Computed values

Q: What does PBEsol give for TiWAl (space group I4mm)?
A: The bulk modulus K is 169 GPa.

Q: What does LDA give for Mg3Sb2 (space group P-3m1)?
A: The volume per atom is 24.9 Å³/atom.
Measurements on it find a volume of 26.18 Å³/atom (diffraction).

Q: What does PET-OMat-S (machine-learned potential) give for ZnNi2Au (space group I-4m2)?
A: The elastic tensor component C44 is 59.80 GPa, the Poisson's ratio (Voigt–Reuss–Hill average) is 0.370, the polycrystalline P-wave velocity is 4.229 km/s, the polycrystalline shear wave velocity is 1.923 km/s and the Debye characteristic temperature from elastic data is 273.0 K.

Task: estimate the PBEsol result for Al3Li (space group Cmmm) (in the ZnAl3 lattice).
Answer: mean density of states in a window of roughly ±0.2 eV centred on EF 0.389 states/eV per atom, avg. Fermi velocity vF 10.71 10⁵ m/s, isotropically averaged Drude plasma energy 9.634 eV and product of resistivity and electron mean free path, averaged over directions 6.644 10⁻¹⁶ Ω m²